## B2 ScCd (space group Pm-3m)
PBEsol results
maximum zone-centre phonon frequency ω_max of the modelled cell: 193.5 cm⁻¹
Poisson's ratio (Hill): 0.295
aggregate compressional wave velocity VP: 4.499 km/s
transverse acoustic velocity vT in polycrystalline form: 2.425 km/s
Debye characteristic temperature from elastic data: 291.3 K

## rhombohedral RbO3I (space group R3m)
revPBE+D3(BJ) results
formation enthalpy: -0.92 eV/atom

## tetragonal LaPt2B2C (space group I4/mmm)
TPSS results
D(E) averaged from about 0.2 eV below to about 0.2 eV above EF: 0.358 states/eV per atom

## B3 BeS, -3% uniaxial strain along [111]
PBEsol results
atomic volume: 13.9 Å^3/atom

## D022 NbPd3 (space group I4/mmm)
r2SCAN results
D(E) averaged from about 0.2 eV below to about 0.2 eV above EF: 0.441 states/eV per atom
average band velocity magnitude at EF: 4.829 10⁵ m/s

## TiN, +2% uniaxial strain along [111]
RPBE results
computed VBM–CBM gap: 0.00 eV
experimental value: unstrained TiN (rock-salt (B1), Fm-3m): band gap 0 eV (a metal, no gap)

## tetragonal LiBGeO4 (space group I-4)
WC results
computed VBM–CBM gap: 4.63 eV

## monoclinic B2NP (space group Cm)
PET-OMat-S+D3(BJ) (machine-learned potential) results
Voigt–Reuss–Hill shear modulus: 104.7 GPa
Young's modulus (Voigt–Reuss–Hill average): 264.1 GPa
Poisson's ratio (Hill): 0.261
aggregate compressional wave velocity VP: 10.55 km/s
transverse acoustic velocity vT in polycrystalline form: 5.999 km/s
Debye characteristic temperature from elastic data: 937.4 K

## rock-salt CaSe (space group Fm-3m), at 6 GPa
optB88-vdW results
hole conductivity effective mass (directional harmonic mean): 0.375 m_0

## tetragonal AgAlTe2 (space group I-42d)
PET-OMAD-S (machine-learned potential) results
C44: 22.29 GPa
maximum zone-centre phonon frequency ω_max of the modelled cell: 309.4 cm⁻¹
Poisson's ratio (Hill): 0.346
aggregate compressional wave velocity VP: 3.582 km/s
transverse acoustic velocity vT in polycrystalline form: 1.738 km/s
Debye characteristic temperature from elastic data: 187.1 K

## tetragonal CaPb (space group P4/mmm)
WC results
D(E) averaged from about 0.4 eV below to about 0.4 eV above EF: 0.443 states/eV per atom

## Al (space group Fm-3m)
PBE+D4 results
D(E) averaged from about 0.2 eV below to about 0.2 eV above EF: 0.377 states/eV per atom
average band velocity magnitude at EF: 14.84 10⁵ m/s
ħω_p (directional average): 12.40 eV
directionally averaged resistivity–mean free path product: 5.063 10⁻¹⁶ Ω m²
experimental value: plasma energy 14.76 eV (Drude fit to measurements, epsilon infinity taken as 1), product of resistivity and mean free path 7.6 10⁻¹⁶ Ω m² (single crystal, by Fuchs' model, residual resistivity against thickness)

## alpha-GeTe (space group R3m), -0.75% biaxial strain in the (0001) plane
r2SCAN results
out-of-plane strain ε⊥ for the (0001) orientation: 0.917 %

## CdSe (space group Fm-3m)
CHGNet 0.3.0 (machine-learned potential) results
energy relative to wurtzite: 91.93 meV/atom

## fcc Li, +2.4% biaxial strain in the (110) plane
PBEsol results
atomic volume: 20.7 Å^3/atom
experimental value: unstrained Li (Fm-3m): volume 21.35 Å³/atom (diffraction)

## ZnO, +1.5% uniaxial strain along [0001]
GW (G0W0 from PBE) results
computed Eg^dir: 1.743 eV
experimental value: unstrained ZnO (P63mc): band gap 3.2 eV (300 K)

## tetragonal KNa2CuO2 (space group I4mm)
GW (G0W0 from PBE) results
computed Eg^dir: 3.771 eV

## zinc blende BeTe
PBEsol results
atomic volume: 22.1 Å^3/atom

## Cd4S3Se (space group P-43m)
Stillinger-Weber (force field) results
atomic volume: 25.5 Å^3/atom

## alpha-Mg, +1.5% biaxial strain in the (0001) plane, other dimensions held
SevenNet-l3i5 (machine-learned potential) results
elastic strain energy: 2.514 meV/atom
average in-plane stress (σxx + σyy)/2 (tensile > 0): 1.136 GPa

## cubic RuPtAgTa (space group F-43m)
r2SCAN results
remark: doubtful
D(E) averaged from about 0.2 eV below to about 0.2 eV above EF: 0.183 states/eV per atom

## tetragonal TaNbC2 (space group P-4m2)
PBEsol results
crystallographic density Dx: 8.969 g/cm³
nearest-neighbor distance averaged over all atoms: 2.075 angstrom
cell parameter a: 3.390 angstrom
lattice parameter c: 4.798 angstrom
mean distance d_avg of the 4 nearest atoms from the Nb site: 2.080 angstrom

## cubic Ga3AlP4 (space group P-43m)
PBEsol results
lowest zone-center optical phonon frequency (negative if imaginary): 96.31 cm⁻¹
average lattice thermal conductivity at 300 K: 55.54 W/m·K
average κL at 300 K (isotopically pure): 57.58 W/m·K

## tetragonal YGaN2 (space group P-4m2), -0.75% biaxial strain in the (110) plane
PBEsol results
cell parameter a: 3.465 angstrom
lattice parameter c: 4.796 angstrom
crystallographic density Dx: 5.384 g/cm³
nearest-neighbor distance averaged over all atoms: 2.062 angstrom
distance from gallium to the closest atom in its first coordination shell: 2.013 angstrom
maximum first-shell Ga–neighbour separation r_max: 2.013 angstrom